Calculations on the point defect W_Mo in Al6 Cu2 Mo1 in #164 (1 out of 4) with r²SCAN-L yield an electronic density of states near the Fermi level (within about 0.4 eV) of 0.411 states/eV per atom. Calculations on C1 Ta1 Ti1 Zn1(11-20) surface in #160 (4.6 Å thick) with GAM (remark: doubtful: it includes the strain energy of another functional's geometry) yield an E_surf of 2.57 J/m^2. In the lab, AgNiO2 (P63/mmc) shows a = 2.939, c = 12.25 Å (300 K, neutron powder diffraction). Calculations on 2H-AgNiO2 in P63/mmc with r2SCAN meta-GGA yield a unit cell dimension a of 2.924 Å and a c of 12.22 Å. With AK13, we obtain for the point defect Mg_Sc in F1 O1 Sc1 in #70 (1 out of 8) a total spin magnetic moment of the cell of 1 μ_B and a maximum spin magnetic moment on a single atom of 0.182 μ_B. With AM05, we obtain for the point defect V_Y[0] in Mg1 Pd2 Y1 in #123 (periodic cell with 32 atoms) an electronic density of states near the Fermi level (within about 0.4 eV) of 0.444 states/eV per atom. Calculations on the point defect Bi_Mo (site 2 of 2) in Mo2 S6 Ti1 in #8 (1 out of 6) with DFT-LDA yield an electronic density of states near the Fermi level (within about 0.4 eV) of 0.419 states/eV per atom. With r²SCAN+rVV10, we obtain for Ge1 I1 K1 O6 in #149 a CBM effective mass of 0.62 m₀. With rMS-RPBEl, we obtain for the point defect Pb_Ga in Ga3 La1 in #194 (1 out of 18) (remark: doubtful: it includes the strain energy of another functional's geometry) a ΔE_sub of 0.72 eV.